Simulation summary

1. AlPS2Te2 [#5], +1.5% biaxial strain in the (001) plane: PBE+D3 strain energy per atom 0.363 meV atom⁻¹, average in-plane stress (tensile positive) 0.156 GPa
2. TaVNbCN2 [#38], +3% biaxial strain in the (010) plane: r2SCAN meta-GGA average volume per atom 11.3 Å3/atom
3. Ta5Ge3 [#193]: GGA-PBEsol calculated E_g 0.00 eV [observed: Ta5Ge3 (α, I4/mcm): band gap = 0 eV (metallic, no gap)]
4. SrGeCO [P3m1]: r2SCAN+rVV10 ΔH_f 0.12 eV per atom
5. PdPt3SiGe3 [#6], -0.8% biaxial strain in the (010) plane: GGA-PBEsol unit-cell parameter a 5.647 Å, cell length b 3.680 Å, cell length c 6.046 Å, density 12.39 g/cm³, mean NN distance 2.466 Å, shortest Pd–neighbor distance in the first coordination shell 2.482 Å
6. Hg5SSe2Te2 [#44], on the lattice of Cd5SSe2Te2: PBE0 (remark: doubtful: the k-points may have missed a band edge, or a crossing of bands) calculated E_g^dir 0.223 eV
7. tetragonal SrTiO3 [I4/mcm]: PBEsol+U average volume per atom 12.0 Å3/atom [observed: volume = 11.84 Å³/atom (diffraction)]
8. Cu2ScN2I [#119]: SevenNet-l3i5 (machine-learned potential) average volume per atom 14.6 Å3/atom
9. In3Al2N2Sb3 [#44]: GGA-PBE N(E) within ~0.2 eV of E_F 0.336 states/eV per atom
10. HfSe2, sheet, -0.8% biaxial strain in its plane: DFT-LDA ionisation energy 5.48 eV
11. Cu2V2O7 [#12], +3.38% shear strain between [100] and [010]: PBE+U magnetization M 0.00 μB/atom
12. AlSb: GGA-PBE average volume per atom 30.1 Å3/atom [observed: volume = 28.86 Å³/atom (diffraction)]
13. RuIn3 [#136]: HSE06@PBE calculated E_g^dir 1.117 eV
14. InN: GGA-PBEsol elastic stiffness coefficient c44 47.17 GPa, polycrystalline Poisson's ratio ν (Hill average) 0.326, H_V (empirical estimate) 8.051 GPa, isotropic aggregate V_P 5.465 km/s, S-wave velocity of the polycrystalline material 2.780 km/s, Debye temperature Θ_D from the average sound velocity 372.0 K [observed: Knoop hardness = 1140 kgf/mm² (wurtzite), Debye temperature = 660 K (298 K); InN (P63mc): C44 = 55 GPa (film, grazing-incidence inelastic x-ray scattering)]
15. KVW2O8 [Imma]: r2SCAN meta-GGA magnetization M 0.00 μB/atom
16. Ga4TeSeS2 [P3m1]: PET-OMAD-S+D3(BJ) (machine-learned potential) elastic stiffness coefficient c44 13.10 GPa
17. CdMn3Te4 [#164], +2% uniaxial strain along [11-20]: SevenNet-0 (machine-learned potential) (remark: not the ground state) average volume per atom 24.9 Å3/atom
18. BeCd4Zn3S8 [Pm]: r2SCAN+D4 calculated E_g^dir 2.229 eV
19. Ti2SeTe3 [P3m1]: PBE+D3(BJ) lowest zone-center optical phonon frequency (negative if imaginary) 22.15 1/cm
20. In3GaTe4, sheet, +3% biaxial strain in its plane: GGA-PBE ionisation energy 5.31 eV
21. BaSrHfNbO6 [#216]: SevenNet-l3i5 (machine-learned potential) average volume per atom 14.3 Å3/atom
22. CsLiH2O2 [Pm], on the lattice of RbLiH2O2: GGA-PBEsol mean NN distance 1.414 Å, avg. NN distance at the Cs site (14 neighbors) 3.054 Å
23. SnGe3Si2As8 [#6]: GGA-PBEsol density 4.834 g/cm³, mean NN distance 2.428 Å, unit-cell parameter a 10.15 Å, cell length b 3.743 Å, cell length c 10.27 Å, β (conventional cell) 119.2 deg
24. MgZnSi2O6 [#146]: GGA-PBEsol unit-cell parameter a 4.754 Å, cell length c 13.70 Å, density 4.494 g/cm³, mean NN distance 1.818 Å
25. Rb2Mg5Sn3 [#139]: PET-OMAD-S (machine-learned potential) incompressibility 21 GPa
26. Al4TeSe2S [#156]: PBE+D3(BJ) density 3.510 g/cm³, mean NN distance 2.471 Å, unit-cell parameter a 3.770 Å, cell length c 16.36 Å, avg. NN distance at the Al site (4 neighbors) 2.498 Å
27. PbGe3Si2N8 [#6], -3.6% uniaxial strain along [010]: GLLB-SC CBM effective mass 0.37 mₑ
28. Ga2AlAs3 [#156]: r2SCAN meta-GGA calculated E_g 1.24 eV
29. Mn4V3PbO12 [#148]: PBE+U average volume per atom 11.0 Å3/atom
30. HfSi3C4 [#156], at 10 GPa: HSE06@PBE calculated E_g^dir 2.102 eV
31. Ta2NbN3 [#44], Imm2 order with 50% unlike pairs: PET-OMAD-S (machine-learned potential) incompressibility 310 GPa
32. WMo3Se12 [Pm]: DFT-LDA (remark: doubtful: it includes the strain energy of another functional's geometry) ΔH_f 0.01 eV per atom